Computed values

With PET-OMat-S (machine-learned potential), we obtain for the potassium lithium telluride KLiTe (No. 129) (at 4 GPa) an atomic volume of 26.2 Å^3/atom. In experiments on KLiTe (P4/nmm) at ambient pressure, the volume is 30.12 Å³/atom (diffraction).
With r²SCAN, we obtain for CGSe (CuGaSe$_{2}$) (No. 166) an atomic volume of 22.7 Å^3/atom. Experiment gives CuGaSe2 (I-42d) a volume of 21.76 Å³/atom (293 K, diffraction).
With r²SCAN, we obtain for L12 NbZn$_{3}$ an atomic volume of 14.9 Å^3/atom. Experiment gives NbZn3 (Pm-3m) a volume of 15.22 Å³/atom (diffraction).
With PBEsol, we obtain for hexagonal nickel monotelluride an atomic volume of 17.7 Å^3/atom. Experiment gives NiTe (P63/mmc) a volume of 18.15 Å³/atom (diffraction).
Calculations on α-magnesium dihydride (No. 136) with PBEsol yield an atomic volume of 10.0 Å^3/atom. When it is measured, the volume is 10.27 Å³/atom (diffraction).
With PBEsol, we obtain for intermetallic RhPtIr$_{2}$ (No. 123) an atomic volume of 14.5 Å^3/atom.
With r²SCAN, we obtain for Na3As-type trisodium phosphide an atomic volume of 23.2 Å^3/atom. As measured, it has a volume of 23.32 Å³/atom (165 K, diffraction).
With PBE, we obtain for intermetallic NaAg$_{2}$ (No. 227) (+1% biaxial strain in the (001) plane) an atomic volume of 22.0 Å^3/atom. In experiments on unstrained NaAg2 (Fd-3m), the volume is 20.72 Å³/atom (diffraction).